compound, space group, case, experiment, method, volume per atom [Å³/atom]
PbMgSnS3, "P3m1, no. 156", -, -, vdW-DF2, 25.2
BaSrAgZn, "R3m, no. 160", -, -, DFT (PBEsol), 36.0
omega-zirconium, "P6/mmm, no. 191", -, Zr (Im-3m): volume 23.72 Å³/atom (diffraction), DFT (r2SCAN), 23.1
PtZn2Ga, "P4/mmm, no. 123", -, -, DFT (r2SCAN), 14.8
ordered Sc0.5In0.25Al0.25N, "Pm, no. 6", +1.5% biaxial strain in the (010) plane, -, DFT (r2SCAN), 13.8
MgNi3S4, "P-43m, no. 215", -, -, DFT (r2SCAN), 17.1
PS, C2/c, at 1 GPa, PS (C2/c) at ambient pressure: volume 23.57 Å³/atom (diffraction), rVV10, 22.1
Nb3Pd2, "I4/mmm, no. 139", -, -, PET-OMat-S (machine-learned potential), 16.9
WPt2Se4Te2, "C2/m, no. 12", -, -, optPBE-vdW, 24.5
ordered AlP0.4As0.4Sb0.2, "R3m, no. 160", at 1.5 GPa, -, r²SCAN+SOC, 22.7
AlB3PAs3, "Pm, no. 6", -, -, DFT (PBEsol), 15.2
SrSbN, "P21/m, no. 11", -, -, PET-OMAD-S (machine-learned potential), 23.3
Cs2K2AuCl3, P4/mmm, -, -, BEEF-vdW, 42.2
MgZrRhAl, "F-43m, no. 216", -, -, B3LYP, 16.9
Li2CdSnTe2Se2, "Fmm2, no. 42", -, -, MACE-MPA-0 (machine-learned potential), 30.2
iron monoboride, "P-6m2, no. 187", +0.75% biaxial strain in the (11-20) plane, "unstrained FeB (Pnma): volume 8.23 Å³/atom (300 K, diffraction)", DFT (PBEsol), 8.0